CsCl-type NiAl
functional: PET-OMATPES (a learned potential that was trained on r2SCAN), at its own relaxed structure and not DFT's
ΔHf: -0.68 eV atom⁻¹
experiment: formation enthalpy -118.5 kJ/mol (β)

inverse spinel NiFe₂O₄ (Imma, orthorhombic), cell and ions relaxed in r2SCAN+U
functional: G0W0@HSE06
calculated band-gap energy: 3.32 eV

BSb (F4̄3m, cubic), based on the r2SCAN crystal structure
functional: evGW0
calculated band-gap energy: 1.35 eV

half-Heusler MnPtSn (F4̄3m, cubic)
functional: BEEF-vdW
ΔHf: -0.35 eV atom⁻¹

orthorhombic Mo₂C
functional: optB86b-vdW
ΔHf: -0.17 eV atom⁻¹
experiment: formation enthalpy -52.3 kJ/mol (orthorhombic, 298 K)

AlSb
functional: AM05
mean atomic volume: 29.4 Å3/atom
experiment: volume 28.86 Å³/atom (diffraction)

NbMn2 (P63/mmc)
functional: HSEsol
spin moment per Nb atom: 0.13 Bohr magnetons
spin moment per Mn atom: 3.82 Bohr magnetons

rock-salt VN (Fm3̄m, cubic)
functional: AM05
P-wave velocity: 9.48 km s⁻¹
vT: 5.18 km s⁻¹
Debye temperature: 838 K
experiment: Debye temperature 527 K (NaCl type, 298 K, diffraction, X-ray Debye-Waller factors)